BaMg2Pb in P4/mmm | DFT-PBEsol | cell volume per atom: 31.1 A^3/atom
fcc Cu, at a pressure of 6 GPa | DFT-PBEsol | cell volume per atom: 11.0 A^3/atom [observed: Cu (Fm-3m) at ambient pressure: volume 11.60 Å³/atom (diffraction)]
KNi2Se2 in I4/mmm, +2.4% biaxial strain in the (001) plane | PET-OMat-S (machine-learned potential) | cell volume per atom: 20.6 A^3/atom [observed: unstrained KNi2Se2 (I4/mmm): volume 20.49 Å³/atom (300 K, diffraction)]
MgFBr in P6_3/mmc, #194, -1.2% uniaxial strain parallel to [1-100] | DFT-PBEsol | cell volume per atom: 23.0 A^3/atom
TiS2 in P-3m1, #164, +2.4% (0001) biaxial strain | DFT (LDA) | cell volume per atom: 17.9 A^3/atom [observed: unstrained TiS2 (P-3m1): volume 18.96 Å³/atom (diffraction)]
MgZn3O4 in Pm, #6 | rigid-ion Morse (force field) | cell volume per atom: 11.7 A^3/atom
Sn3SiO8 in P2/m, #10 | MACE-MPA-0 (machine-learned potential) | cell volume per atom: 11.4 A^3/atom
InGaSb2 in P3m1, -3% biaxial strain in the (10-10) plane | DFT-PBEsol | cell volume per atom: 30.4 A^3/atom
CdHgSTe in P3m1, +1.6% biaxial strain in the (0001) plane | revPBE | cell volume per atom: 33.3 A^3/atom
LiPd2As in Fm-3m, #225 | PBE+rVV10L | cell volume per atom: 14.3 A^3/atom
HfTaNb2N4 in P2/m, at 2.5 GPa | DFT-PBE | cell volume per atom: 10.9 A^3/atom
Mo2Co in Fm-3m, #225, at a pressure of 2.5 GPa | MACE-MPA-0 (machine-learned potential) (remark: not the ground state) | cell volume per atom: 15.3 A^3/atom
GaP in R-3m, #166 | MACE-MPA-0 (machine-learned potential) | cell volume per atom: 20.7 A^3/atom [observed: GaP (F-43m): volume 20.24 Å³/atom (diffraction)]
Ba2ZrPbO6 in P4/mmm, #123, +1.5% (001) biaxial strain | DFT-PBE | cell volume per atom: 16.1 A^3/atom
cubic Laves phase ScIr2, +0.8% (110) biaxial strain | MACE-MPA-0 (machine-learned potential) | cell volume per atom: 16.9 A^3/atom [observed: unstrained ScIr2 (Fd-3m): volume 16.53 Å³/atom (diffraction)]
Fe6PtAu in P4/mmm, #123, +1.5% uniaxial strain parallel to [110] | DFT-PBEsol | cell volume per atom: 12.7 A^3/atom
Hf2Ti3N5 in Immm, #71, +1.5% (010) biaxial strain | PET-OMAD-S (machine-learned potential) | cell volume per atom: 10.5 A^3/atom
BaAl2ZrO6 in R32, #155, at a pressure of 4 GPa | MACE-MPA-0 (machine-learned potential) | cell volume per atom: 11.0 A^3/atom
C15 YAl2 | DFT-r2SCAN | cell volume per atom: 20.2 A^3/atom
Fe5Pt3Ni4 in Pm, -2.4% biaxial strain in the (001) plane | DFT-PBEsol | cell volume per atom: 11.8 A^3/atom
ZrTi9Ge6 in Amm2, #38, +1.6% (010) biaxial strain | DFT-PBEsol | cell volume per atom: 16.4 A^3/atom
W3TaS5Se3 in P3m1, #156 | rev-vdW-DF2 | cell volume per atom: 19.3 A^3/atom
β-Ag2Te, +1.6% (010) biaxial strain | PET-OMat-S (machine-learned potential) | cell volume per atom: 23.8 A^3/atom [observed: unstrained Ag2Te (P21/c): volume 22.56 Å³/atom (297 K, diffraction)]
Ga4AlAsPSb3 in Cm, -3% uniaxial strain along [001] | DFT-PBE | cell volume per atom: 26.2 A^3/atom